TlFe(SO4)2 (R-3) by r2SCAN meta-GGA => highest magnetic moment on any atom 3.99 μ_B, magnetization 0.00 T, energy advantage of parallel spin alignment over the best alternative arrangement -8 meV per magnetic atom
Tl2VBr5 (Cmcm) by r2SCAN+U+rVV10 => highest magnetic moment on any atom 1.86 μ_B, magnetization 0.00 T, energy advantage of parallel spin alignment over the best alternative arrangement -1 meV per magnetic atom
Na3Gd2Ir2O8 (P2) by r2SCAN meta-GGA => V/N 13.4 Å³/atom
NaTc2As2 (I4/mmm) by r2SCAN meta-GGA (remark: the magnetic order is undecided) => magnetic moment 0.00 μ_B/atom
Au4IrO4 (C2/m) by r2SCAN meta-GGA => crystallographic density D_x 12.77 g/cm3, E_compound − E_competing phases 444 meV/atom, cohesion energy 3.50 eV atom⁻¹, electronic density of states at the Fermi level N(E_F) 0.27 per eV per atom
Nd(OH)3 (P63/m) by r2SCAN+rVV10 (remark: 4f levels left out) => computed direct gap E_g^dir 4.20 eV
MnHgSn (P4/nmm) by r2SCAN meta-GGA => V/N 21.8 Å³/atom
beta-Ag2CdI4 (I-4) by DFT (PBE) => V/N 39.9 Å³/atom
TiMn (Pm-3m), double counting: fixed, kelvin: 600 by PBEsol+DMFT at 600 K with a fixed double counting, paramagnetic => computed paramagnetic-phase band gap from dynamical mean-field theory 0.0 eV, mass enhancement m*/m from DFT+DMFT 1.5, DMFT Sommerfeld coefficient per mole of formula units 10.8 mJ/(mol K²), DMFT long-time local moment along one axis in the paramagnetic state, maximum over sites 0.6 μ_B, largest DMFT instantaneous local moment m_inst along the spin quantisation axis 2.06 μ_B
(NS2Cl4)2(SO4) (P1) by r2SCAN+D4 => crystallographic density D_x 2.14 g/cm3, E_compound − E_competing phases 244 meV/atom
zircon-type SmVO4 by a learned potential, at 300 K with vibrations, on a structure that the potential relaxed and DFT didn't => vibrationally corrected equilibrium volume at 300 K (machine learning interatomic potential) 14.00 Å³/atom; vs experiment: volume 13.89 Å³/atom (diffraction)
ScPt2Al2 (P-3m1) by the learned potential PET-MAD, at its own relaxed structure and not DFT's => V_0 (MLIP-relaxed structure) 17.59 Å³/atom, formation energy from a machine learning potential at its own optimized geometries -1.112 eV atom⁻¹, ML-potential decomposition energy (negative if stable, all structures relaxed with the same potential) 94 meV/atom
Heusler Ni2MnIn by r2SCAN meta-GGA => highest magnetic moment on any atom 3.85 μ_B, magnetization 1.03 T, modulus of the electron spin polarization P(E_F) 58 %, energy advantage of parallel spin alignment over the best alternative arrangement 31 meV per magnetic atom; vs experiment: ordered moment 3.7 μB (for Mn, 15 K, XMCD), saturation moment per atom 1.11 μB (L2_1)
Sr4MnO5 (P3m1) by r2SCAN+U => E_form -2.76 eV atom⁻¹
GeAs2Te (R-3m) by r2SCAN+rVV10 => V/N 25.0 Å³/atom
RbScTiO4 (R-3) by r2SCAN+rVV10 => bulk modulus 68 GPa